Computed values

Compound  Space group  System  observed  Functional  Calculated band-gap energy [eV]
Hf2ZrO6  P-3m1  -  -  r2SCAN  4.14
tetragonal SnSi2  I-4m2  (110)-plane biaxial strain: +1.6%  -  r2SCAN  0.40
rhombohedral Cs2O  R-3m  ε_biax = -3% in the (0001) plane, all other strains zero  unstrained Cs2O (R-3m): band gap = 1.65 eV (powder, 4.2 K, optical absorption)  PBE  0.71
tetragonal Cu2CaSrO4  I4/mmm  (001)-plane biaxial strain: +0.5%  -  PBE  0.00
tetragonal PtNa2H4  I4/mmm  (100)-plane biaxial strain: +1.5%  -  PBEsol  2.01
monoclinic AlCuCl2Br2  Cm  -  AlCuCl2Br2 (alloy, P-42c): optical gap = 4.39 eV (diffuse reflectance onset)  PBEsol0  3.86
stannite-type HgCu2GeS4  -  (001)-plane biaxial strain: +0.75%  unstrained HgCu2GeS4 (high-temperature orthorhombic, Pmn21): band gap = 1.6 eV  HSE03  0.84
NiClI  -  nanosheet, in-plane strain: +1%, biaxial  -  HSE03  1.93
trigonal Ge2SbAuTe5  P3m1  (0001)-plane biaxial strain: -1%  -  rev-vdW-DF2  0.00
rhombohedral Cr7Mo6  R-3m  -  -  PBEsol  0.00
trigonal CrZrN2  P-3m1  in the ZrMoN2 lattice  -  HSEsol  0.00
trigonal ZrHf2Se6  P-3m1  ε_biax = -3% in the (0001) plane, all other strains zero  -  optB88-vdW  0.00
trigonal GeSi5C6  P31m  in the SnSi5C6 lattice  -  RPBE  2.54
trigonal ZnCdSeTe  P3m1  -  -  r2SCAN  0.36
tetragonal ScCa2Te3F  I4mm  at 3 GPa  -  LDA  0.44
B1 CsF  -  -  band gap = 10.0 eV  GW (G₀W₀@PBE)  8.22
monoclinic Cr5Te8  C2/m  ε_biax = +2% in the (001) plane, all other strains zero  -  PBE  0.00
ZrWTe8  P422  +1.6% uniaxial strain along [110]  -  PBEsol  0.00
cubic GaScO3  Pm-3m  -  -  optB88-vdW  1.36
tetragonal SnHfPb2O6  P4/mmm  -  -  revPBE  1.88
rhombohedral ordered Sn0.125Ge0.125Si0.75  R3m  -  -  LDA  0.22
trigonal Al2InScO6  P-3m1  ε_[11-20] = +2%, uniaxial  -  HSE06  4.53
trigonal Sn3SSe5  P3m1  ε_[0001] = -3%, uniaxial  unstrained Sn3SSe5 (alloy, P-3m1): optical gap = 1.41 eV (300 K, piezoreflectance)  HSEsol  0.88
trigonal Al3As2Sb  P3m1  ε_biax = -4.5% in the (11-20) plane, all other strains zero  -  PBE+D3  0.22
tetragonal HfPbO2S  P4/mmm  -  -  r2SCAN  1.79
Sc2BiAlO6  R3  +2% uniaxial strain along [0001]  -  r2SCAN  3.00
orthorhombic KRbTe3  Cmc2_1  -  -  HSE06@PBE  1.08
rutile TiO2  -  at 3 GPa  TiO2 (rutile, P42/mnm) at ambient pressure: band gap = 3.0 eV (direct)  PBE0  4.09
α-Si3N4  -  (0001)-plane biaxial strain: +1.5%  unstrained Si3N4 (P31c): optical gap = 5.6 eV (powder, diffuse reflectance edge)  RPBE+D3  4.45
PtTe2  -  nanosheet  -  PBE0@PBE  1.63
hexagonal Zn2MgO3  P6_3mc  -  Zn2MgO3 (alloy, P63mc): band gap = 3.99 eV (film, optical transmission)  HSE06@PBE  3.18
wurtzite GaAs  -  at 1 GPa  GaAs (cubic, F-43m) at ambient pressure: band gap = 1.35 eV  GW (G₀W₀@PBE)  0.95